crystal	symmetry	case	functional	remark	result	experimental value
MgCdSe₂ (magnesium cadmium selenide)	P4̄m2	-	PBEsol	-	bulk modulus 50 GPa	-
Hf₂ZrV₃N₆ (hafnium zirconium vanadium nitride)	P6̄2m	-	HSEsol	-	computed band gap 0.00 eV	-
Ga₂Mn₄GeC	P3̄m1	-	rMS-RPBEl	-	magnetic moment 1.41 μB/atom	-
MnGa₂Se₄ (manganese gallium selenide)	I4̄	spins up-down-up-down	HSE06	-	largest spin moment on one atom 4.437 μB; energy relative to the parallel start -1.728 meV per Mn atom	MnGa2Se4 (I-4): ordered moment 4.8 μB (for Mn, neutron powder diffraction at 4.2 and 3 K)
Cd₃HgS₄ (cadmium mercury sulfide)	R3m	+3% biaxial strain in the (11-20) plane	MN15	doubtful: the result may have an error that comes from the set-up or the analysis	onset of strong absorption (10 per μm) 3.217 eV	-
Ru3Co3Ni	I4mm	-4.5% biaxial strain in the (001) plane	PBEsol	-	volume 11.2 Å³/atom	-
Co₂B (cobalt boride)	I4/mcm	+2.4% biaxial strain in the (001) plane, other dimensions held	HSE06	-	computed band gap 0.00 eV	unstrained Co2B (I4/mcm): band gap 0 eV (a metal, no gap)
Kr	P6₃/mmc	-	LDA	-	computed band gap 6.84 eV	Kr (solid): band gap 11.6 eV (ionization to conduction band bottom)